First-principles data

Crystal & Symmetry & Case & Method & Remark & Result & measured \\
\hline
trigonal Zn$_{3}$In$_{2}$S$_{6}$ & P3m1 & - & r2SCAN+rVV10 & - & mean atomic volume 21.3 Å3/atom & volume 22.29 Å³/atom (diffraction) \\
monoclinic AgInTeSe & Cc & electrons in the conduction band & r2SCAN + SOC & The undoped crystal's own electrons and holes change the coefficient by 10 μV/K or more up to 10¹⁸ per cm³ at 900 K, and the second set's often at heavier doping and lower temperature too. Those values hang on the gap, and on giving electrons and holes the same relaxation time. r2SCAN usually makes a gap too narrow. HSE06 gives these bands a gap of 0.81 eV & maximum PF/τ at 300 K 0.91 ×10¹⁰ W/(m K² s); maximum PF/τ at 600 K 2.6 ×10¹⁰ W/(m K² s); maximum PF/τ at 900 K 4.8 ×10¹⁰ W/(m K² s) & - \\
Zn3Al2Te6 & R3 & holes & r2SCAN + SOC & - & thermopower S with 1e+18 carriers/cm³ at 300 K 521 uV/K; thermopower S with 1e+19 carriers/cm³ at 300 K 325 uV/K; thermopower S with 1e+20 carriers/cm³ at 300 K 141 uV/K; thermopower S with 1e+21 carriers/cm³ at 300 K 34 uV/K & - \\
CuBS2 & I-42d & electrons & HSE06 + SOC & - & maximum PF/τ at 300 K 9.7 ×10¹⁰ W/(m K² s); maximum PF/τ at 600 K 30 ×10¹⁰ W/(m K² s); maximum PF/τ at 900 K 54 ×10¹⁰ W/(m K² s) & - \\
hexagonal CoAuO$_{2}$ & P6$_{3}$/mmc & at T = 600 K & r2SCAN+U & - & median free path of the heat carriers 36 nm; median heat-carrier speed 4.0 km s⁻¹; median lifetime of the phonons responsible for heat conduction 8.3 ps & - \\
rhombohedral CdIn$_{4}$Sb$_{4}$Se & R3m & at T = 600 K & r2SCAN+rVV10 & - & a-axis lattice thermal conductivity 2.8 W/m-K; κ$_{L}$ along b 2.8 W/m-K; lattice thermal conductivity along the c axis 2.6 W/m-K & - \\
rhombohedral Sc$_{3}$In$_{3}$TiS$_{8}$ & R-3m & - & r2SCAN & has imaginary modes; without LO-TO splitting & highest optical phonon frequency at Γ 338 cm⁻¹ & - \\
trigonal MgNi$_{2}$F$_{6}$ & P-31m & at T = 300 K & r2SCAN+U & - & a-axis lattice thermal conductivity 12 W/m-K; κ$_{L}$ along b 12 W/m-K; lattice thermal conductivity along the c axis 9.6 W/m-K & - \\
orthorhombic Sr$_{2}$MgBiSb & Cmc2$_{1}$ & at T = 300 K & r2SCAN+rVV10 & - & lattice contribution to the thermal conductivity along a within one grain of size 100 nm 1.6 W/m-K; κ$_{L}$ along b in a single 100 nm grain 0.90 W/m-K; lattice contribution to the thermal conductivity along c within one grain of size 100 nm 1.2 W/m-K & - \\
orthorhombic Ca$_{3}$BiAs & Pmmn & - & r2SCAN+rVV10 & - & percentage change in lattice constant a for a volume change of 1% 0.22; percentage b-axis strain at 1% volumetric strain 0.41; percentage lattice strain Δc/c at 1% volume dilatation 0.38 & - \\
orthorhombic YOF & Pnma & - & r2SCAN & - & vibrational Helmholtz energy A$_{vib}$ at 50 K 55 meV/atom; vibrational Helmholtz energy A$_{vib}$ at 100 K 54 meV/atom; vibrational Helmholtz energy A$_{vib}$ at 200 K 44 meV/atom; vibrational Helmholtz energy A$_{vib}$ at 298 K 26 meV/atom; vibrational Helmholtz energy A$_{vib}$ at 600 K -68 meV/atom; vibrational Helmholtz energy A$_{vib}$ at 1000 K -250 meV/atom & - \\
CuAu-I-type Ga$_{2}$SbAs & - & - & HSE06 + SOC & - & intrinsic S at 300 K -529 uV/K; intrinsic S at 600 K -281 uV/K; intrinsic S at 900 K -193 uV/K & - \\
cinnabar (HgS) & - & - & r2SCAN+rVV10 and r2SCAN & - & frequency of the most intense IR-active phonon 110 cm⁻¹; intensity of the strongest IR band 127 km/mol; total integrated IR intensity 455 km/mol; highest infrared-active longitudinal optical mode frequency 358 cm⁻¹ & - \\
Sr3AlAs3 & Cmce & - & r2SCAN+rVV10 & - & mean atomic volume 28.4 Å3/atom & volume 28.48 Å³/atom (200 K, diffraction) \\
ZnBr2 & I41/acd & - & r2SCAN+rVV10 and r2SCAN & - & frequency of the most intense IR-active phonon 196 cm⁻¹; intensity of the strongest IR band 77.4 km/mol; total integrated IR intensity 254 km/mol; highest infrared-active longitudinal optical mode frequency 243 cm⁻¹ & - \\
tetragonal MgGaAlS$_{4}$ & I-4 & electrons in the conduction band & r2SCAN + SOC & - & maximum S²σ/τ at 300 K for abs(S) ≥ 100 μV/K 2.4 ×10¹⁰ W/(m K² s) & - \\